formula, symmetry, system, method, calculated minimum direct band gap [eV], experiment
Ga5NP4, Imm2, -, HSE06 hybrid DFT, 1.148, -
Cd5OSe4, I-4m2, -, HSE06 hybrid DFT, 1.203, -
Y2O2Te, P-3m1, -, DFT (PBEsol), 0.795, -
Sr2LuAsO6, C2/m, -, r²SCAN0, 6.785, -
Y2Se3, C2/c, on the lattice of Sc2Se3, GW (G₀W₀@r²SCAN), 1.776, -
Ba2SeH2, P-3m1, at 8 GPa, GLLB-SC, 4.051, -
beryllium carbide (Be2C3), Pnnm, -, HSE06 hybrid DFT, 3.075, -
SrPb5S6, C2/m, -, DFT-LDA, 0.891, -
sodium bismuth titanium oxide (NaBiTi2O6), P4mm, -, HSE06 hybrid DFT, 4.200, "NaBiTi2O6 (alloy, R3c): band gap = 3.26 eV (diffuse reflectance)"
CdHfO3, R-3, -, HSE06 hybrid DFT, 4.803, -
MgO, Fm-3m, -1% uniaxial strain along [001], evGW0@r²SCAN, 8.236, unstrained MgO (Fm-3m): band gap = 7.8 eV (direct)
Sr2CdAsSb, Cmc21, +1% biaxial strain in the (010) plane, DD-r²SCANH, 1.124, -